CaF2 in Fm-3m was studied in AM05, where its atomic volume equals 13.5 A^3/atom. Experiment gives it a volume of 13.59 Å³/atom (diffraction).

Within SevenNet-0+D3(BJ) (machine-learned potential), tetragonal gold monobromide in P4_2/ncm ((001) in-plane biaxial strain of +1.6%) is found to have an atomic volume of 27.6 A^3/atom. Experiment gives unstrained AuBr (P42/ncm) a volume of 28.02 Å³/atom (diffraction).

tetragonal MnAu2 in I4/mmm was studied in DFT (PBEsol), where its atomic volume equals 16.0 A^3/atom.

Within CHGNet 0.3.0 (machine-learned potential), tetragonal LaMn2Si2 in I4/mmm is found to have an atomic volume of 17.0 A^3/atom. Experiment gives it a volume of 17.96 Å³/atom (diffraction).

Within DFT (PBEsol), orthorhombic TiMoAl2 in Amm2 is found to have an atomic volume of 15.3 A^3/atom.

tetragonal Ba4ScSbTa2O12 in P4/mmm (+2% [110] uniaxial strain) was studied in SevenNet-0 (machine-learned potential), where its atomic volume equals 15.2 A^3/atom.

Within r2SCAN+rVV10+SOC, V6BC3 in Amm2 is found to have an atomic volume of 9.2 A^3/atom.

Within PET-OMat-S (machine-learned potential), rhombohedral InGaPSb in R3m (-0.8% [0001] uniaxial strain) is found to have an atomic volume of 28.4 A^3/atom.

Within PET-OMAD-S (machine-learned potential), monoclinic PdPtGe in Pm ((010) in-plane biaxial strain of -0.8%) is found to have an atomic volume of 14.9 A^3/atom.

Within DFT (PBE), Ni4GeSi3 in Pm (at 16 GPa) is found to have an atomic volume of 11.6 A^3/atom.

wurtzite magnesium telluride ((0001) in-plane biaxial strain of +0.5%) was studied in PET-OMat-S (machine-learned potential), where its atomic volume equals 34.7 A^3/atom. In the lab, unstrained MgTe (P63mc) shows a volume of 33.00 Å³/atom (diffraction).

hexagonal LiCaGa in P-6m2 was studied in DFT (PBEsol), where its atomic volume equals 22.5 A^3/atom.

Within revPBE+U, tetragonal Pb2MgMoO6 in I4/m is found to have an atomic volume of 13.3 A^3/atom.

Within vdW-DF-cx, NbO2F in Amm2 is found to have an atomic volume of 15.2 A^3/atom.

rhombohedral InGaAl2S6 in R3 was studied in DFT (PBE), where its atomic volume equals 19.1 A^3/atom.

orthorhombic GaAl2As3 in Imm2 (-3.6% [100] uniaxial strain) was studied in DFT-LDA, where its atomic volume equals 22.0 A^3/atom.

Within PET-OMat-S+D3(BJ) (machine-learned potential), monoclinic W2Mo2SSe7 in Pm ((001) in-plane biaxial strain of +4.5%) is found to have an atomic volume of 20.9 A^3/atom.

Within DFT (PBEsol), Pb2RuZrO6 in I4/m is found to have an atomic volume of 13.0 A^3/atom.

Within CHGNet 0.3.0 (machine-learned potential), MgVO3 in Pm-3m is found to have an atomic volume of 11.0 A^3/atom. Measurements on MgVO3 (Cmmm) find a volume of 13.88 Å³/atom (diffraction).

Within PET-OMAD-S (machine-learned potential), trigonal Ti3V3Al2C4 in P3m1 is found to have an atomic volume of 11.5 A^3/atom.

Within PET-OMat-S (machine-learned potential), rock-salt TiN in Fm-3m is found to have an atomic volume of 9.6 A^3/atom. Experimentally, TiN (Fm-3m) has a volume of 9.51 Å³/atom (diffraction).

hexagonal MgZnGeSb2 in P-6m2 was studied in MACE-MPA-0 (machine-learned potential), where its atomic volume equals 27.2 A^3/atom.

Within DFT (PBE), β-tridymite SiO2 in P63/mmc is found to have an atomic volume of 17.3 A^3/atom. As measured, it has a volume of 15.23 Å³/atom (diffraction).

cubic La2MnSnO6 in Fm-3m (at 10 GPa) was studied in DFT (PBE), where its atomic volume equals 12.7 A^3/atom.